First-principles data

Crystal & Space group & System & experiment & Theory & Remark & Result \\
\hline
BaAl4Se7 & C2/c & - & - & MACE-MPA-0 (machine-learned potential) & - & B$_{0}$ 32 GPa \\
C4H12I4N2 & P-1 & at 6 GPa & C4H12I4N2 (P-1) at ambient pressure: volume = 14.74 Å³/atom (295 K, diffraction) & DFT (r2SCAN) & - & volume 11.6 Å³/atom \\
C$_{28}$H$_{14}$S$_{2}$ & P$\bar{1}$ & - & - & vdW-DF3-opt1 & - & calculated bandgap 1.40 eV \\
Cs$_{2}$NaCoC$_{6}$N$_{6}$ & Fm$\bar{3}$m & +3.6% equibiaxial strain in (001) & - & hybrid DFT (HSE06) & - & calculated bandgap 6.74 eV \\
Ta3Nb4C2N5 & R3m & - & - & DFT (r2SCAN) & - & density of states within about 0.4 eV of the Fermi energy 0.366 states/eV per atom \\
CdHg$_{5}$S$_{5}$Se & P3m1 & - & - & Stillinger-Weber (force field) & - & B$_{0}$ 64 GPa \\
chalcopyrite silver aluminium diselenide & I$\bar{4}$2d & - & - & mBEEF & doubtful & hole eff. mass (directional harmonic avg.) 0.644 m_0 \\
Mg2Sc2Hf & I4/mmm & - & - & PET-MAD-S 1.6 (machine-learned potential) & - & enthalpy of formation -0.01 eV atom⁻¹ \\
hexagonal germanium(IV) oxide & - & - & volume = 13.54 Å³/atom (298 K, diffraction) & DFT (r2SCAN) & - & volume 13.6 Å³/atom \\
RhAg$_{3}$Cu$_{4}$ & I4/mmm & - & - & DFT (r2SCAN) & - & B$_{0}$ 142 GPa \\
BePbPSb & Cc & - & - & PET-MAD-S 1.6 (machine-learned potential) & - & G$_{VRH}$ 31.17 GPa; isotropic Young's modulus in the Voigt–Reuss–Hill (VRH) scheme 78.95 GPa; ν$_{H}$ 0.266; v$_{L}$ (polycrystal) 3.976 km s⁻¹; isotropic aggregate V$_{S}$ 2.244 km s⁻¹; Debye temperature Θ$_{D}$ from the average sound velocity 255.0 K \\
Zr$_{4}$PSe$_{5}$ & C2/m & +2.4% biaxial strain parallel to (001), zero out-of-plane strain & - & GFN1-xTB (tight binding) & - & density of states within about 0.2 eV of the Fermi energy 3.951 states/eV per atom; energy difference ΔE with respect to the unstrained lattice 12.28 meV per atom; average in-plane stress (tensile positive) 2.973 GPa \\
Pt$_{2}$NiAl$_{3}$ & P$\bar{4}$m2 & P = 4 GPa & - & DFT (r2SCAN) & - & density of states within about 0.2 eV of the Fermi energy 0.464 states/eV per atom \\
Rb$_{2}$TeO$_{2}$F$_{4}$ & I4/m & uniaxial strain ∥ [100]: -1.5% & - & DFT-PBEsol & - & reflectance at 589 nm 5.615 %; refractive index n (λ = 589 nm) 1.621; k (589 nm) 0.000; refractive index n (λ = 193 nm) 1.510; k (193 nm) 0.162 \\
In2Sn7 & P-31m & -0.5% biaxial strain in the (0001) plane & - & DFT (r2SCAN) & - & density of states within about 0.2 eV of the Fermi energy 0.417 states/eV per atom; average in-plane stress (tensile positive) -0.575 GPa \\
Bi2ScS4I & C2/m & - & - & BLYP & doubtful & hole eff. mass (directional harmonic avg.) 0.446 m_0 \\
MnNi$_{6}$Zn & P$\bar{6}$m2 & uniaxial strain ∥ [1$\bar{1}$00]: -2.4% & - & MACE-MPA-0 (machine-learned potential) & - & energy difference ΔE with respect to the unstrained lattice 3.792 meV per atom; uniaxial tensile stress (negative in compression) -4.433 GPa \\
Ca2ScBiO6 & Fm-3m & - & - & DFT (LDA) & - & volume 13.1 Å³/atom \\
HgCd$_{4}$SeTe$_{4}$ & Cm & P = 4.5 GPa & - & hybrid DFT (HSE06) & - & calculated smallest direct gap 1.281 eV \\
CoNi$_{4}$Cu$_{3}$ & Cmmm & at the lattice parameters of CoNi$_{4}$Ag$_{3}$ & - & HISS & - & net magnetization 0.77 μB per atom \\
ScAgIn$_{2}$ & P4/mmm & P4/mmm ordered phase, 67% dissimilar pairs & - & MACE-MPA-0 (machine-learned potential) & - & volume 21.7 Å³/atom \\
VReSe$_{4}$ & Cm & P = 6 GPa & - & r²SCAN+D3(BJ) & - & cell parameter a 12.22 Å; b-axis length 3.200 Å; c lattice constant 5.744 Å; ρ 8.386 g/cm3; avg. NN distance r$_{NN}$ 2.457 Å; minimum distance from Se to its nearest neighbors 2.416 Å \\
VPb & P213 & - & - & DFT (r2SCAN) & - & volume 19.2 Å³/atom \\
Na$_{2}$CdBr$_{4}$ & Cmmm & uniaxial strain ∥ [001]: -0.75% & - & HSE06+BSE & - & binding energy of the lowest Q = 0 exciton 0.804 eV; reflectance at 589 nm 10.91 %; refractive index n (λ = 589 nm) 1.986 \\
CsKTl$_{2}$Pb$_{2}$ & P4mm & - & - & DFT (r2SCAN) & - & ρ 6.877 g/cm3; avg. NN distance r$_{NN}$ 3.382 Å; cell parameter a 5.116 Å; c lattice constant 9.179 Å; average distance from the Tl site to its 4 nearest neighbors 3.189 Å \\
TiNb$_{2}$Ru$_{4}$Al & R3m & R3m ordered phase, 50% dissimilar pairs & - & SG4 & - & density of states within about 0.4 eV of the Fermi energy 0.553 states/eV per atom \\
MoTlF$_{6}$ & Fm$\bar{3}$m & - & - & DFT (r2SCAN) & - & density of states within about 0.2 eV of the Fermi energy 1.040 states/eV per atom; degree of spin polarisation around E$_{F}$ 100 %; maximum spin magnetic moment on a single atom 0.882 Bohr magnetons \\
Co$_{4}$Pd & I4/mmm & +1.5% equibiaxial strain in (100) & - & MEAM (force field) & - & energy difference ΔE with respect to the unstrained lattice 6.250 meV per atom; average in-plane stress (tensile positive) 5.541 GPa \\
NaInTiF$_{6}$ & P312 & - & - & DFT-PBEsol & - & lowest optical phonon frequency at Γ (imaginary shown as negative) 44.92 cm-1; average high-frequency dielectric constant 2.806; orientationally averaged refractive index in the long-wavelength limit 1.675 \\
CaCo2As2 & I4/mmm & - & - & DFT-PBEsol & - & net magnetization 0.24 μB per atom \\
Al$_{5}$B$_{2}$P$_{5}$As$_{2}$ & Imm2 & - & - & MACE-MPA-0 (machine-learned potential) & - & lowest optical phonon frequency at Γ (imaginary shown as negative) 68.50 cm-1 \\
MgSn$_{3}$O$_{4}$ & P4mm & P = 1 GPa & - & r²SCAN+D3(BJ) & - & hole eff. mass (directional harmonic avg.) 0.958 m_0 \\